crystal & space group & experiment & functional & remark & result \\
\hline
orthorhombic TaVCo$_2$Si$_2$ & #31 & - & r²SCAN & the magnetic order is undecided & net spin moment 0.0 μB/atom \\
orthorhombic praseodymium scandate & - & band gap 4.74 eV & HSE & 4f levels left out & calculated band gap 6.1 eV \\
calcite-type GaBO3 & R-3c & volume 8.53 Å³/atom (100 K, diffraction) & r2SCAN+rVV10 & - & V/N 9 Å^3/atom \\
triclinic Sn(NH$_3$)IF & #1 & - & HSE & - & calculated min. direct gap 3.89 eV \\